With PET-OMat-S (machine-learned potential), we obtain for In2GaN2As (P3m1) an elastic constant C44 of 31.64 GPa, a Poisson's ratio (Hill average) of 0.326, a Vickers hardness (empirical estimate) of 5.176 GPa, a longitudinal speed of sound in a polycrystal of 4.671 km/s, a transverse speed of sound in a polycrystal of 2.375 km/s and an elastic Debye temperature of 300.6 K.
Measurements on ZnO (P63mc) find a Debye temperature of 414 K (calorimetric, T→0 limit from published cryogenic heat capacities). Measurements on ZnO (ZnO structure, P63mc) find a transverse speed of sound of 2.8 km/s (polycrystal). Measurements on ZnO (hexagonal, point group 6mm, P63mc) find a longitudinal speed of sound of 6400 m/s (single crystal, extensional mode). Measurements on ZnO (zincite, P63mc) find a Poisson's ratio of 0.357. With AM05, we obtain for rock-salt zinc(II) oxide (remark: doubtful: the result may have an error that comes from the set-up or the analysis) an elastic constant C44 of 57.03 GPa, a Poisson's ratio (Hill average) of 0.321, a longitudinal speed of sound in a polycrystal of 6.026 km/s, a transverse speed of sound in a polycrystal of 3.097 km/s and an elastic Debye temperature of 484.8 K.
With PET-OMat-S (machine-learned potential), we obtain for barium cadmium antimonide (BaCd2Sb2) (#164) an elastic constant C44 of 10.97 GPa.
Calculations on PtIn2 (Fm-3m) with PBEsol yield an elastic constant C44 of 32.83 GPa.
Calculations on intermetallic RuNiAgAl2 (#107) with MACE-MPA-0 (machine-learned potential) yield an elastic constant C44 of 67.88 GPa and a Poisson's ratio (Hill average) of 0.334.
With PET-MAD-S 1.6 (machine-learned potential), we obtain for intermetallic Au2CuAl (#119) an elastic constant C44 of 19.04 GPa and a Poisson's ratio (Hill average) of 0.423.
With PET-OMat-S (machine-learned potential), we obtain for strontium hafnium chromium oxide (Sr2HfCrO6) (#123) an elastic constant C44 of 86.91 GPa, a Poisson's ratio (Hill average) of 0.254, a longitudinal speed of sound in a polycrystal of 6.619 km/s, a transverse speed of sound in a polycrystal of 3.800 km/s and an elastic Debye temperature of 534.3 K.
Calculations on CoCu (P4/nmm) with EAM (force field) yield an elastic constant C44 of 85.75 GPa, a Poisson's ratio (Hill average) of 0.316, a longitudinal speed of sound in a polycrystal of 4.898 km/s, a transverse speed of sound in a polycrystal of 2.542 km/s and an elastic Debye temperature of 375.1 K.
Calculations on niobium aluminum carbide (Nb3Al3C5) (#194) with PET-MAD-S 1.6 (machine-learned potential) yield an elastic constant C44 of 160.5 GPa, a Poisson's ratio (Hill average) of 0.233, a longitudinal speed of sound in a polycrystal of 8.330 km/s, a transverse speed of sound in a polycrystal of 4.914 km/s and an elastic Debye temperature of 722.0 K.
Calculations on intermetallic Ti3Mo2Cu5 (#156) with EAM (force field) yield an elastic constant C44 of 34.37 GPa, a Poisson's ratio (Hill average) of 0.369, a longitudinal speed of sound in a polycrystal of 4.539 km/s, a transverse speed of sound in a polycrystal of 2.071 km/s and an elastic Debye temperature of 281.0 K.
Calculations on InAlPSb (#156) (with the lattice vectors of InAlAsSb) with PBEsol yield an elastic constant C44 of 22.86 GPa, a Poisson's ratio (Hill average) of 0.245, a longitudinal speed of sound in a polycrystal of 4.411 km/s, a transverse speed of sound in a polycrystal of 2.564 km/s and an elastic Debye temperature of 276.7 K.
With MACE-MPA-0 (machine-learned potential), we obtain for MgIn2GeO6 (#187) an elastic constant C44 of 70.27 GPa, a Poisson's ratio (Hill average) of 0.346, a longitudinal speed of sound in a polycrystal of 5.965 km/s, a transverse speed of sound in a polycrystal of 2.897 km/s and an elastic Debye temperature of 419.6 K.
Measurements on Cu (Fm-3m) find a C44 of 75.3 GPa (fcc, single crystal, 298 K). With PBE, we obtain for copper (Cu) (#225) an elastic constant C44 of 79.04 GPa.
Calculations on Li2Cr2CS (#99) with MACE-MPA-0 (machine-learned potential) yield an elastic constant C44 of 14.57 GPa, a Poisson's ratio (Hill average) of 0.297, a longitudinal speed of sound in a polycrystal of 5.025 km/s, a transverse speed of sound in a polycrystal of 2.700 km/s and an elastic Debye temperature of 383.0 K.
Calculations on InGaAlSb3 (P3m1) with PET-MAD-S 1.6 (machine-learned potential) yield an elastic constant C44 of 21.63 GPa.
Calculations on barium silver oxide (BaAg2O2) (#164) with PBE yield an elastic constant C44 of 20.40 GPa.
With SevenNet-0+D3(BJ) (machine-learned potential), we obtain for MgCdZn2O4 (P3m1) an elastic constant C44 of 22.63 GPa.
With MACE-MPA-0 (machine-learned potential), we obtain for In4Al2N5P (#156) an elastic constant C44 of 42.18 GPa, a Poisson's ratio (Hill average) of 0.318, a Vickers hardness (empirical estimate) of 7.040 GPa, a longitudinal speed of sound in a polycrystal of 5.684 km/s, a transverse speed of sound in a polycrystal of 2.936 km/s and an elastic Debye temperature of 390.7 K.
With SevenNet-0 (machine-learned potential), we obtain for lithium scandium tetrafluoride (LiScF4) (#166) an elastic constant C44 of 34.74 GPa, a Poisson's ratio (Hill average) of 0.312, a longitudinal speed of sound in a polycrystal of 5.474 km/s, a transverse speed of sound in a polycrystal of 2.860 km/s and an elastic Debye temperature of 422.6 K.
Calculations on potassium lanthanum hafnium selenide (KLaHf2Se6) (#123) with r²SCAN yield an elastic constant C44 of -16.08 GPa.
Calculations on Cr2AlSbSe6 (#146) with MACE-MPA-0 (machine-learned potential) yield an elastic constant C44 of 20.09 GPa, a Poisson's ratio (Hill average) of 0.267, a longitudinal speed of sound in a polycrystal of 3.893 km/s, a transverse speed of sound in a polycrystal of 2.196 km/s and an elastic Debye temperature of 251.3 K.
Calculations on sodium lanthanum hafnium oxide (NaLaHf2O6) (#123) with SevenNet-0 (machine-learned potential) yield an elastic constant C44 of 61.46 GPa, a Poisson's ratio (Hill average) of 0.299, a longitudinal speed of sound in a polycrystal of 6.127 km/s, a transverse speed of sound in a polycrystal of 3.283 km/s and an elastic Debye temperature of 454.4 K.
Calculations on PbSn2SSe2 (P3m1) with PET-OMAD-S (machine-learned potential) yield an elastic constant C44 of 43.66 GPa, a Poisson's ratio (Hill average) of 0.308, a longitudinal speed of sound in a polycrystal of 3.539 km/s, a transverse speed of sound in a polycrystal of 1.862 km/s and an elastic Debye temperature of 208.9 K.
With PET-OMat-S (machine-learned potential), we obtain for intermetallic AgNiAl2 (#160) an elastic constant C44 of 41.38 GPa, a Poisson's ratio (Hill average) of 0.334, a longitudinal speed of sound in a polycrystal of 5.053 km/s, a transverse speed of sound in a polycrystal of 2.522 km/s and an elastic Debye temperature of 341.6 K.
With MACE-MPA-0 (machine-learned potential), we obtain for Cu3Co3Ni4 (P4mm) an elastic constant C44 of 116.9 GPa.
With SevenNet-0 (machine-learned potential), we obtain for strontium titanium lead oxide (Sr2TiPbO6) (#123) an elastic constant C44 of 63.66 GPa.
Calculations on intermetallic RuAl2 (#123) with MACE-MPA-0 (machine-learned potential) yield an elastic constant C44 of 81.35 GPa.
With PBEsol, we obtain for cesium lead triiodide (CsPbI3) (#221) an elastic constant C44 of 3.50 GPa, a Poisson's ratio (Hill average) of 0.311, a longitudinal speed of sound in a polycrystal of 2.349 km/s, a transverse speed of sound in a polycrystal of 1.229 km/s and an elastic Debye temperature of 112.2 K.
With GFN1-xTB (tight binding), we obtain for SnSi5Ge6 (#156) an elastic constant C44 of 29.53 GPa.
Experimentally, ScAlO3 (perovskite, Pnma) has a longitudinal speed of sound of 10.08 km/s (isotropic aggregate value) and a transverse speed of sound of 5.72 km/s (isotropic aggregate). With MACE-MPA-0 (machine-learned potential), we obtain for scandium aluminate (ScAlO3) (#160) an elastic constant C44 of 121.8 GPa, a Poisson's ratio (Hill average) of 0.285, a longitudinal speed of sound in a polycrystal of 9.250 km/s, a transverse speed of sound in a polycrystal of 5.071 km/s and an elastic Debye temperature of 766.0 K.
With MACE-MPA-0 (machine-learned potential), we obtain for indium copper gallium oxide (InCu2GaO4) (#164) an elastic constant C44 of 27.30 GPa, a Poisson's ratio (Hill average) of 0.347, a longitudinal speed of sound in a polycrystal of 5.579 km/s, a transverse speed of sound in a polycrystal of 2.697 km/s and an elastic Debye temperature of 384.4 K.
As measured, GaAs (F-43m) has a Poisson's ratio of 0.24, a Knoop hardness of 750 kgf/mm² (50 g load), a longitudinal speed of sound of 5.24 km/s and a transverse speed of sound of 3.35 km/s (300 K). As measured, GaAs (cubic, F-43m) has a Debye temperature of 344 K. Calculations on wurtzite gallium(III) arsenide with GFN1-xTB (tight binding) yield an elastic constant C44 of 22.58 GPa, a Poisson's ratio (Hill average) of 0.274, a Vickers hardness (empirical estimate) of 4.365 GPa, a longitudinal speed of sound in a polycrystal of 4.316 km/s, a transverse speed of sound in a polycrystal of 2.407 km/s and an elastic Debye temperature of 276.4 K.